Simulation summary

Ti4Ru4C3N (space group #107) / PBEsol / E_f -0.72 eV/atom
Hf2InO (space group #160) / LDA / N(E) within ~0.2 eV of EF 0.604 states/eV per atom / average Fermi velocity 2.756 10⁵ m/s
Ca2Sb2O7 (space group #2) / HSE06 / computed energy gap 4.02 eV; vs measured: Ca2Sb2O7 (Imma): optical gap = 4.5 eV (from a Tauc plot, at an unstated temperature, by diffuse reflectance, on a powder)
Ba2Zn2SiGe (space group #187) / PET-MAD-S 1.6 (machine-learned potential) / elastic tensor component C44 30.18 GPa / Voigt-Reuss-Hill Poisson ratio ν_VRH 0.216 / aggregate compressional wave velocity VP 4.219 km/s / transverse elastic wave velocity in the polycrystal 2.538 km/s / ΘD (elastic) 278.1 K
MgHfPd (space group #129) / r2SCAN+SOC / N(E) within ~0.2 eV of EF 0.524 states/eV per atom
Na4RaP2 (space group R-3m) / r2SCAN+D3(BJ)+SOC / E_f -0.66 eV/atom
rock-salt InN (space group #225), -0.8% equibiaxial strain in (110) / SOGGA (remark: without LO-TO splitting) / highest phonon wavenumber at q = 0 (without LO–TO splitting) 314 1/cm; vs measured: InN (F-43m): highest zone-centre phonon = 457 cm⁻¹ (film, Raman scattering)
CoAuIn3 (space group #156) / PBEsol / (ρλ)_ab 15.93 10⁻¹⁶ Ω m² / bulk resistivity × MFP, c direction 31.31 10⁻¹⁶ Ω m² / Voigt-Reuss-Hill Poisson ratio ν_VRH 0.323 / aggregate compressional wave velocity VP 3.934 km/s / transverse elastic wave velocity in the polycrystal 2.011 km/s / ΘD (elastic) 250.4 K
TiFe2Co2Au (space group #44), +1% equibiaxial strain in (001) / EAM (force field) / min. optical phonon freq. at Γ (imag. as negative) 72.89 1/cm
Cs2SrMgBi2 (space group #115) / PBEsol / min. optical phonon freq. at Γ (imag. as negative) 39.42 1/cm
ZrSnGe2O8 (space group Imm2) / mBJ / computed energy gap 3.53 eV
TaP (space group I41md), -2.4% uniaxial strain along [110], other dimensions held / WC / E(ε) − E(0) 14.26 meV/atom / uniaxial tensile stress (negative in compression) -12.60 GPa